Computed values

PBE predicts that the (001) face of rutile VO₂ (P4₂/mnm) (7.1 Å thick film) has a mean nearest-neighbor separation of 1.834 Å, a film thickness measured between the outermost atomic centers of 5.662 Å and a minimum interatomic distance of 1.768 Å. WC gives the (110) face of L10 FePt (P4/mmm) (5.7 Å thick film) (remark: doubtful: it includes the strain energy of another functional's geometry) a surface energy per unit area of 2.50 J/m2. HSE06@PBE gives a two-dimensional structure of BiSb₃Se₂Te₄ (Pm) (layer number N = 1) a calculated band gap Eg of 1.33 eV. rVV10 predicts that SnGeSb₄Se₄Te₄ (Cm) has a unit-cell parameter a of 27.29 Å, a unit-cell parameter b of 4.267 Å, a lattice constant c of 7.400 Å, a ρ of 5.822 g/cm^3, a mean nearest-neighbor separation of 2.907 Å and a conventional-cell β of 95.12 degrees. PBE predicts that the (101̄0) face of TaNbC₂ (R3̄m) (4.6 Å thick film) has a mean nearest-neighbor separation of 2.058 Å, a film thickness measured between the outermost atomic centers of 3.441 Å and a minimum interatomic distance of 2.015 Å. PBEsol predicts that the (100) face of FeNbO₄ (Cmmm) (13.0 Å thick film) (remark: not the ground state) has a surface energy per unit area of 0.99 J/m2. PET-OMat-S (machine-learned potential) gives fcc Ca (Fm-3m) a volume of 42.1 A^3/atom. Experiment gives Ca (Fm-3m) a volume of 43.93 Å³/atom (298 K, diffraction). PW91 gives Sc₅AlN₆ (C2/m) (remark: doubtful: it includes the strain energy of another functional's geometry) an E_form of -1.80 eV atom⁻¹. PBE+D3(BJ) gives a two-dimensional structure of GeS₂ (P4₂/nmc) (3-layer) a cleaving energy of 0.33 J/m2. PBEsol predicts that NbVN₂ (Pmm2) has a bulk elastic modulus of 339 GPa. LDA (VWN) predicts that CdI2-type CoO₂ has a mean Fermi velocity ⟨vF⟩ of 1.525 10⁵ m/s. PW91 predicts that the (101̄0) face of InN (12.4 Å thick film) has an IP of 5.13 eV.